Within GGA-PBE, AlZr₃ [Pm3̄m, #221] is found to have a density of states N(E) averaged over approximately E_F ± 0.2 eV of 0.701 states/eV per atom and an average Fermi velocity of 3.555 10⁵ m/s.

Tl [P63/mmc] (at 1 GPa) was studied in r²SCAN, where its density of states N(E) averaged over approximately E_F ± 0.2 eV equals 0.402 states/eV per atom and its average Fermi velocity equals 11.68 10⁵ m/s.

B11 AgZr was studied in AM05, where its density of states N(E) averaged over approximately E_F ± 0.2 eV equals 0.548 states/eV per atom and its average Fermi velocity equals 5.074 10⁵ m/s.

rock-salt HfN [Fm-3m] (+3% uniaxial strain along [001]) was studied in LDA (VWN), where its density of states N(E) averaged over approximately E_F ± 0.2 eV equals 0.311 states/eV per atom, its average Fermi velocity equals 10.59 10⁵ m/s, its intraband plasma frequency ω_p (isotropic average) equals 9.152 eV, its in-plane Drude plasma frequency equals 9.270 eV, its Drude plasma frequency for light polarized along c equals 8.912 eV and its product of resistivity and electron mean free path, averaged over directions equals 6.605 10⁻¹⁶ Ω m². Experimentally, HfN (Fm-3m) has a plasma energy of 7.3 eV (film, 295 K, Drude-Lorentz fit to published optical spectra) and a plasma energy of 8.09 eV (film, 295 K, Drude-Lorentz fit to published optical spectra).

Within GGA-PBEsol, NiZr₂ [I4/mcm, #140] is found to have a density of states N(E) averaged over approximately E_F ± 0.2 eV of 1.028 states/eV per atom, an intraband plasma frequency ω_p (isotropic average) of 3.450 eV, an in-plane Drude plasma frequency of 3.554 eV, a Drude plasma frequency for light polarized along c of 3.232 eV, a product of resistivity and electron mean free path, averaged over directions of 11.71 10⁻¹⁶ Ω m² and a product of resistivity and electron mean free path in the ab plane of 11.29 10⁻¹⁶ Ω m².

Within RPBE, PtCu3 [Pm-3m] (-1.2% uniaxial strain along [001]) is found to have a density of states N(E) averaged over approximately E_F ± 0.2 eV of 0.393 states/eV per atom, an average Fermi velocity of 5.788 10⁵ m/s, a strain energy of 0.612 meV per atom and an axial stress under uniaxial loading (tensile positive) of -1.201 GPa.

Within AM05, B2 CuY is found to have a density of states N(E) averaged over approximately E_F ± 0.2 eV of 0.576 states/eV per atom and an average Fermi velocity of 5.893 10⁵ m/s.

NbAs (niobium monoarsenide) [P6₃/mmc, #194] was studied in GGA-PBEsol, where its density of states N(E) averaged over approximately E_F ± 0.2 eV equals 0.492 states/eV per atom, its average Fermi velocity equals 2.607 10⁵ m/s, its Voigt–Reuss–Hill shear modulus equals 63.19 GPa, its VRH Young's modulus equals 167.9 GPa, its elastic stiffness c11 equals 208.8 GPa and its elastic stiffness c12 equals 112.1 GPa.

VTi₂CN₂ [I4/mmm, #139] was studied in GGA-PBE, where its density of states N(E) averaged over approximately E_F ± 0.2 eV equals 0.421 states/eV per atom.

Within r²SCAN, CsCl-type ZnY (+1% biaxial strain in the (001) plane) is found to have a density of states N(E) averaged over approximately E_F ± 0.2 eV of 0.894 states/eV per atom, an average Fermi velocity of 3.843 10⁵ m/s, an intraband plasma frequency ω_p (isotropic average) of 4.539 eV, an in-plane Drude plasma frequency of 4.563 eV, a Drude plasma frequency for light polarized along c of 4.489 eV and a product of resistivity and electron mean free path, averaged over directions of 11.14 10⁻¹⁶ Ω m².

hexagonal rhenium diboride was studied in GGA-PBEsol, where its density of states N(E) averaged over approximately E_F ± 0.2 eV equals 0.211 states/eV per atom, its Voigt–Reuss–Hill shear modulus equals 286.2 GPa, its VRH Young's modulus equals 679.4 GPa, its elastic stiffness c11 equals 667.0 GPa, its elastic stiffness c12 equals 173.3 GPa and its elastic stiffness c13 equals 138.2 GPa. Experiment gives it a shear modulus of 276 GPa (polycrystal, 300 K, resonant ultrasound spectroscopy), a Young's modulus of 712 GPa (polycrystal, nanoindentation), a C11 of 674 GPa (hexagonal ReB2 type, 295 K, resonant ultrasound spectroscopy), a C12 of 192 GPa (hexagonal ReB2 type, 295 K, resonant ultrasound spectroscopy) and a C13 of 185 GPa (295 K, resonant ultrasound spectroscopy).

AlW₂N [P6₃/mmc, #194] was studied in PW91, where its density of states N(E) averaged over approximately E_F ± 0.2 eV equals 0.502 states/eV per atom.

Within GGA-PBEsol, rock-salt titanium(III) nitride is found to have a density of states N(E) averaged over approximately E_F ± 0.2 eV of 0.403 states/eV per atom, an average Fermi velocity of 7.316 10⁵ m/s, a Voigt–Reuss–Hill shear modulus of 205.1 GPa, a VRH Young's modulus of 501.8 GPa, an elastic stiffness c11 of 651.3 GPa and an elastic stiffness c12 of 127.6 GPa. Measurements on it find a shear modulus of 192 GPa (cubic), a Young's modulus of 450 GPa (298 K), a C11 of 625 GPa (cubic) and a C12 of 165 GPa (cubic).

B1 lanthanum monotelluride (at 3 GPa) was studied in r²SCAN, where its density of states N(E) averaged over approximately E_F ± 0.2 eV equals 0.639 states/eV per atom, its average Fermi velocity equals 7.008 10⁵ m/s, its intraband plasma frequency ω_p (isotropic average) equals 5.167 eV and its product of resistivity and electron mean free path, averaged over directions equals 13.77 10⁻¹⁶ Ω m².

AlCuAg [F4̄3m, #216] was studied in r²SCAN, where its density of states N(E) averaged over approximately E_F ± 0.2 eV equals 0.368 states/eV per atom, its average Fermi velocity equals 11.90 10⁵ m/s, its Voigt–Reuss–Hill shear modulus equals 9.05 GPa, its VRH Young's modulus equals 26.32 GPa, its elastic stiffness c11 equals 112.4 GPa and its elastic stiffness c12 equals 88.64 GPa.

Within r²SCAN, Rh₃Hf [Pm3̄m, #221] is found to have a density of states N(E) averaged over approximately E_F ± 0.2 eV of 0.791 states/eV per atom and an average Fermi velocity of 4.697 10⁵ m/s.

Hf₃BPb [Pm3̄m, #221] was studied in r²SCAN, where its density of states N(E) averaged over approximately E_F ± 0.2 eV equals 0.512 states/eV per atom.

Within r²SCAN, SrSi (strontium monosilicide) [Cmcm, #63] is found to have a density of states N(E) averaged over approximately E_F ± 0.2 eV of 0.296 states/eV per atom, an average Fermi velocity of 3.669 10⁵ m/s, an intraband plasma frequency ω_p (isotropic average) of 2.239 eV and a product of resistivity and electron mean free path, averaged over directions of 47.12 10⁻¹⁶ Ω m².

Within GGA-PBE, AlNiRuTi [P4mm, #99] is found to have a density of states N(E) averaged over approximately E_F ± 0.2 eV of 0.357 states/eV per atom and an average Fermi velocity of 3.986 10⁵ m/s.

Within GGA-PBEsol, NbSi₂ (niobium disilicide) [P6₄22, #181] (on the lattice of CrSi2) is found to have a density of states N(E) averaged over approximately E_F ± 0.2 eV of 0.368 states/eV per atom.

AgMo₃ [Pm3̄m, #221] (on the lattice of Mo3Ni) was studied in r²SCAN, where its density of states N(E) averaged over approximately E_F ± 0.2 eV equals 0.495 states/eV per atom and its average Fermi velocity equals 7.615 10⁵ m/s.

LiMgPdSn [F-43m] was studied in r²SCAN, where its density of states N(E) averaged over approximately E_F ± 0.2 eV equals 0.254 states/eV per atom and its average Fermi velocity equals 10.21 10⁵ m/s.

Within LDA (VWN), Pt₂ZrSi₂ [I4/mmm, #139] is found to have a density of states N(E) averaged over approximately E_F ± 0.2 eV of 0.678 states/eV per atom.

Within GGA-PBEsol, MoTa₂N₃ [P6̄m2, #187] is found to have a density of states N(E) averaged over approximately E_F ± 0.2 eV of 0.385 states/eV per atom, a Voigt–Reuss–Hill shear modulus of 205.9 GPa, a VRH Young's modulus of 519.7 GPa, an elastic stiffness c11 of 642.4 GPa, an elastic stiffness c12 of 188.3 GPa and an elastic stiffness c13 of 217.2 GPa.